Computed values

Experimentally, Pr5Co19B6 (P6/mmm) has a saturation moment per atom of 0.79 μB (saturation magnetization).
Task: estimate the r2SCAN result for Pr5Co19B6 (P6/mmm, #191) (remark: 4f moments left out; the magnetic order is undecided).
Answer: magnetic moment 0.63 μB per atom

Task: estimate the HSE06 result for Ca3Sn2O7 (Cmc21, #36).
Answer: magnetic moment 0.00 μB per atom

Q: What does r2SCAN give for Cu3Ni4ZrO12 (Im-3)?
A: The magnetic moment is 0.25 μB per atom.

Task: estimate the r2SCAN result for ilmenite-type lithium metaarsenate.
Answer: magnetic moment 0.00 μB per atom

Q: What does r2SCAN give for SrGa2S4 (Cccm)?
A: The magnetic moment is 0.00 μB per atom.

Task: estimate the r2SCAN result for CuMnO2 (C2/m, #12).
Answer: magnetic moment 0.00 μB per atom

Task: estimate the r2SCAN+U result for TiV2O4 (C2/m, #12).
Answer: magnetic moment 0.00 μB per atom

Q: What does r2SCAN+rVV10 give for AlSi6As (R3m, #160)?
A: The magnetic moment is 0.00 μB per atom.

Q: What does r2SCAN give for magnesium sesquicarbide (C2/m, #12)?
A: The magnetic moment is 0.00 μB per atom.

Q: What does r2SCAN give for thorium oxytelluride (P4/nmm, #129)?
A: The magnetic moment is 0.00 μB per atom.

Q: What does r2SCAN+U give for ZnMnTi2O6 (R3, #146)?
A: The magnetic moment is 0.00 μB per atom.

Task: estimate the r2SCAN result for antifluorite rubidium oxide (Fm-3m, #225).
Answer: magnetic moment 0.00 μB per atom

Task: estimate the r2SCAN result for NaScHfO4 (Pmc21, #26).
Answer: magnetic moment 0.00 μB per atom

Task: estimate the r2SCAN result for InGaAsP (R3m, #160).
Answer: magnetic moment 0.00 μB per atom

Task: estimate the r2SCAN result for Nb2Ni3Ge (P63/mmc).
Answer: magnetic moment 0.52 μB per atom

Q: What does r2SCAN give for Li3Ga(BO3)2 (P-1, #2)?
A: The magnetic moment is 0.00 μB per atom.

Q: What does r2SCAN+rVV10 give for MoGa2 (Fddd, #70)?
A: The magnetic moment is 0.00 μB per atom.

Task: estimate the r2SCAN result for Ni2Pd13 (P-1).
Answer: magnetic moment 0.45 μB per atom

Q: What does HSE06 give for Al2VO5 (Cmcm, #63) (remark: the magnetic order is undecided)?
A: The magnetic moment is 0.12 μB per atom.

Q: What does r2SCAN give for In24Sn5 (I4/m, #87)?
A: The magnetic moment is 0.00 μB per atom.

Q: What does HSE06 give for NiVO4 (C2/c, #15)?
A: The magnetic moment is 0.00 μB per atom.

Q: What does r2SCAN give for Ti8RhCu3 (P4/mmm, #123)?
A: The magnetic moment is 0.00 μB per atom.

Q: What does r2SCAN give for CoZn3 (I4/mmm)?
A: The magnetic moment is 0.26 μB per atom.

Task: estimate the r2SCAN+rVV10 result for LaMg2Ni (Cmcm, #63).
Answer: magnetic moment 0.00 μB per atom